Calculated properties

Formula & Space group & System & Functional & Remark & Result & experimental value \\
\hline
cubic CsSnCl$_3$ & #221 & - & DFT-PBEsol & - & effective mass of electrons 0.12 m_0 & - \\
Zn2PCl & P3m1 & - & SevenNet-l3i5+D3(BJ) (machine-learned potential) & - & lowest optical-branch frequency at the BZ center (negative for an imaginary mode) 59.77 cm⁻¹ & - \\
tetragonal Be1 La1 O1 Sb1 & #129 & - & DFT-PBE & without LO-TO splitting & top zone-centre optical mode 462 cm⁻¹ & - \\
rhombohedral Ag1 O3 Ta1 & #167 & -1.5% uniaxial strain along [0001] & DFT-PBEsol & - & effective mass of electrons 0.45 m_0 & - \\
Fe3NiO4 & Pmmm & +2% biaxial strain in the (001) plane, other dimensions held & DFT-PBEsol & doubtful & D(E) averaged from about 0.2 eV below to about 0.2 eV above E$_F$ 1.024 states/eV per atom; spin polarisation in the vicinity of the Fermi level -49.44 %; E(ε) − E(0) 30.91 meV per atom & - \\
BeCe2As2Te & P-6m2 & at 4.5 GPa & CHGNet 0.3.0 (machine-learned potential) & doubtful: it relaxed to a cell whose proportions differ from the given one's by over 8% & average volume per atom 27.7 Å³/atom & - \\
zincblende ZnS & #216 & +2% biaxial strain in the (111) plane & WC & without LO-TO splitting & top zone-centre optical mode 277 cm⁻¹ & unstrained ZnS (F-43m): highest zone-centre phonon 277.5 cm⁻¹ (16 K, Raman scattering) \\
orthorhombic C1 Hf4 N3 & #47 & +1.2% uniaxial strain along [001] & DFT-PBE & - & D(E) averaged from about 0.2 eV below to about 0.2 eV above E$_F$ 0.286 states/eV per atom; E(ε) − E(0) 2.008 meV per atom; applied uniaxial stress (σ > 0 for tension) 4.562 GPa & - \\